DFT results

| formula | symmetry | system | functional | remark | result | experiment |
|---|---|---|---|---|---|---|
| beta-PdCu | - | -1.5% biaxial strain in (111), no Poisson relaxation | MEAM (force field) | - | lowest zone-center optical phonon frequency (negative if imaginary) 179.7 cm-1 | - |
| Mg<sub>2</sub>LaNbO<sub>6</sub> | R3 | - | HSE06 | - | formation energy -2.98 eV atom⁻¹ | - |
| KAgTe | P-6m2 | - | PET-OMAD-S (machine-learned potential) | - | bulk modulus B<sub>0</sub> 26 GPa | - |
| TiNbZn | Imm2 | - | LDA | doubtful: it includes the strain energy of another functional's geometry | formation energy -0.05 eV atom⁻¹ | - |
| AgHg<sub>2</sub>GaSe<sub>2</sub>S<sub>2</sub> | Cm | - | PBEsol | without LO-TO splitting | highest optical phonon frequency at Γ 325 cm-1 | - |
| YNiHgSi<sub>2</sub> | I-4m2 | - | SCAN | - | formation energy -0.45 eV atom⁻¹ | - |
| K<sub>2</sub>BaSrI<sub>6</sub> | R3 | -0.5% (0001) biaxial strain | r2SCAN | - | elastic strain energy 0.124 meV per atom; mean in-plane stress (negative in compression) -0.080 GPa | - |
| SrZnCu<sub>2</sub>As<sub>2</sub> | P-3m1 | - | BEEF-vdW | - | D(E) averaged from about 0.2 eV below to about 0.2 eV above E<sub>F</sub> 0.157 states/eV per atom | - |
| kesterite-type MgCu<sub>2</sub>SnSe<sub>4</sub> | - | - | rSCAN | - | theoretical E<sub>g</sub> 0.26 eV | - |
| Pt<sub>2</sub>AsTe | P-6m2 | - | r2SCAN | - | volumetric mass density 12.36 g/cm³; ⟨d<sub>NN</sub>⟩ 2.704 angstrom; cell parameter a 4.053 angstrom; cell parameter along the c axis 5.598 angstrom; mean bond length between the Pt site and its 8 nearest neighbours 2.745 angstrom | - |
| MoPt2-type VNi<sub>2</sub> | - | +1.6% biaxial strain in (010), no Poisson relaxation | HSE06 | - | theoretical E<sub>g</sub> 0.00 eV | - |
| KLu<sub>2</sub>NbO<sub>6</sub> | R3 | - | r2SCAN | - | lowest zone-center optical phonon frequency (negative if imaginary) 100.2 cm-1; average high-frequency dielectric constant 3.933; n<sub>avg</sub> (long-wavelength limit, mean over directions) 1.983; optical anisotropy Δn (n<sub>e</sub> − n<sub>o</sub>) -0.054 | - |
| Ba2Mg2Te3Se | Pm | - | r2SCAN | - | theoretical E<sub>g</sub> 1.85 eV | - |
| Nb3Ta2Mo2 | R-3m | - | r2SCAN | - | bulk resistivity at room temperature 15.9 μΩ cm | - |
| Ga<sub>2</sub>SSe<sub>2</sub> | Imm2 | - | PBEsol | - | θ<sub>D</sub> from elastic constants 247.6 K | - |
| NiCu6Zn | P4/mmm | - | MACE-MPA-0 (machine-learned potential) | - | formation energy -0.03 eV atom⁻¹ | - |
| SnSi3GeO9 | C2 | - | HISS | doubtful | average electron effective mass 1.47 mₑ | - |
| pyrite-type SiN<sub>2</sub> | - | under uniaxial strain of +1% in the [110] direction | r2SCAN+D3(BJ) | - | static dielectric constant κ 10.6 | - |
| Rb<sub>4</sub>OSe | P4/mmm | - | r2SCAN | doubtful | harmonic average of the effective mass of holes over crystal directions 3.691 mₑ | - |
| scheelite-type zirconium silicate | - | - | rigid-ion Morse (force field) | - | mean atomic volume 9.9 Å^3/atom | volume = 10.09 Å³/atom (diffraction) |
| AuSbS<sub>2</sub> | Pm | - | PBEsol+D3 | doubtful | harmonic average of the effective mass of holes over crystal directions 1.227 mₑ | - |
| Al2PSb | R3m | - | r2SCAN | - | mean atomic volume 24.8 Å^3/atom | - |
| KAg<sub>2</sub>SbSe<sub>4</sub> | I-42m | - | HSE06 | - | formation energy -0.46 eV atom⁻¹ | - |
| ScPtNiIn | I-4m2 | - | PBEsol | - | D(E) averaged from about 0.4 eV below to about 0.4 eV above E<sub>F</sub> 0.582 states/eV per atom; highest Γ-point phonon frequency of the simulation cell 251.8 cm-1 | - |
| Mg<sub>3</sub>MoP<sub>4</sub> | Pmn2<sub>1</sub> | +1% axial strain along [100] at fixed cross-section | PBEsol | without LO-TO splitting | highest optical phonon frequency at Γ 420 cm-1 | - |
| Cd₃AsBr₂Cl | Pm | on the lattice of Cd3SbBr2Cl | PBEsol | - | ⟨d<sub>NN</sub>⟩ 2.618 angstrom; mean bond length between the As site and its 4 nearest neighbours 2.593 angstrom | - |
| antiperovskite Sr<sub>3</sub>SnO | Pm-3m | under uniaxial strain of +0.8% in the [001] direction | optPBE-vdW | without LO-TO splitting | highest optical phonon frequency at Γ 250 cm-1 | - |
| AgAlS<sub>2</sub> (silver aluminum sulfide) | C2/c | - | r2SCAN | - | volumetric mass density 3.929 g/cm³; ⟨d<sub>NN</sub>⟩ 2.380 angstrom; cell parameter a 8.605 angstrom; cell parameter along the b axis 9.117 angstrom; cell parameter along the c axis 5.827 angstrom; lattice angle β of the conventional cell 132.6 ° | AgAlS2 (chalcopyrite, I-42d): density = 3.94 g/cm³ |
| BeZnS<sub>2</sub> | Pmn2<sub>1</sub> | - | LDA | - | formation energy -1.03 eV atom⁻¹ | - |
| In<sub>2</sub>Ga<sub>2</sub>PSb<sub>3</sub> | P3m1 | - | rMS-RPBEl | doubtful: the cell isn't fully relaxed | formation energy -0.12 eV atom⁻¹ | - |
| NbCu<sub>2</sub> | I4/mmm | - | r2SCAN | - | volumetric mass density 8.888 g/cm³; ⟨d<sub>NN</sub>⟩ 2.568 angstrom; cell parameter a 2.734 angstrom; cell parameter along the c axis 11.00 angstrom; mean bond length between the Cu site and its 10 nearest neighbours 2.639 angstrom | - |
| Y<sub>2</sub>ScAlO<sub>6</sub> | R-3 | - | PBEsol | - | bulk modulus B<sub>0</sub> 155 GPa | - |